First-principles data

Calculations on an orthorhombic platinum silicide(001) slab (film thickness 14.9 Å) with PET-OMat-S (machine-learned potential) yield a surface energy of 1.38 J/m².
With PBEsol, we obtain for a neutral native P interstitial in monoclinic ordered In0.6Al0.4P0.8As0.2 (space group Cm) (30-atom supercell, referenced to the pure elements) a formation energy of 3.09 eV.
With PBEsol, we obtain for an orthorhombic WMnCo2P2(100) slab (space group Pmn21) (film thickness 5.3 Å) a mean distance to the nearest neighbour of 2.247 Å, a distance between the film's outermost nuclei of 3.838 Å and a shortest distance between two atoms of 2.133 Å.
With PBE, we obtain for a rhombohedral TaAl(10-10) slab (space group R-3m) (film thickness 5.1 Å) a mean distance to the nearest neighbour of 2.721 Å, a distance between the film's outermost nuclei of 4.239 Å and a shortest distance between two atoms of 2.672 Å.
Calculations on a monoclinic FeNiB2(010) slab (space group P21/m) (film thickness 9.1 Å) with r2SCAN (remark: doubtful) yield a density of states within about 0.2 eV of the Fermi level of 0.387 states/eV per atom.
With MACE-MPA-0 (machine-learned potential), we obtain for tetragonal TcNi (space group P4/mmm) a volume of 12.6 Å³ per atom.
With LDA, we obtain for a thin (001)-oriented layer of gadolinium antimonide (around 9 angstroms thick, outermost gadolinium swapped out for yttrium) a work function of 4.19 eV.
Calculations on orthorhombic ordered Sc2Al0.5Ga0.5YN4 (space group Fmmm) with PBEsol yield a mean distance from Al to its 6 nearest neighbours of 2.141 Å.
With PBE, we obtain for tetragonal Sr2NiTeO6 (space group I4/m) (remark: not the ground state) a theoretical widest gap near the Fermi level of 0.427 eV and a theoretical gap between filled and empty levels of 0.427 eV. Measurements on Sr2NiTeO6 (C2/m) find a band gap of 3.97 eV (powder, diffuse reflectance).
With PBEsol, we obtain for a neutral O vacancy (next to 5 Mg and 1 Mn) in Mg3MnO4 (space group C2/m) (32-atom cell) a net spin moment of the cell of 0.000 μB and a largest spin moment on one atom of 4.032 μB.
Calculations on a neutral O vacancy (next to 3 Al and 1 Zn) in rhombohedral ordered ZnGa0.5Al1.5O4 (space group R-3m) (28-atom supercell) with PBEsol yield a mean outward shift of the defect site's first shell of neighbours of -0.088 Å and a largest shift of a host atom of 0.398 Å.
With optB86b-vdW, we obtain for the (111) surface of L12 Cu3Au (space group Pm-3m) (8.6 Å film) (remark: doubtful: the k-mesh, or the interpolation on it, may be too coarse) a density of states within about 0.2 eV of the Fermi level of 0.207 states/eV per atom.
With r2SCAN, we obtain for indium(III) antimonide-I a formation energy of -0.24 eV per atom. When it is measured, the formation enthalpy is -34.1 kJ/mol, or -0.1767 eV/atom (298 K, tin solution calorimetry).
Calculations on β-Mg2P2O7 (space group C2/m) with HSE06@PBE yield a theoretical widest gap near the Fermi level of 7.460 eV and a theoretical gap between filled and empty levels of 7.460 eV.
With PBE+D3(BJ), we obtain for orthorhombic MoSSe (space group Imm2) a volume of 18.5 Å³ per atom.
With PBE+D3(BJ), we obtain for a 2D sheet of monoclinic ordered GaSe0.875S0.125 (space group Cm) (number of layers: 2) a mean distance to the nearest neighbour of 2.446 Å, a height between the outermost atoms of 12.80 Å and a mean spacing of the layers of 7.940 Å.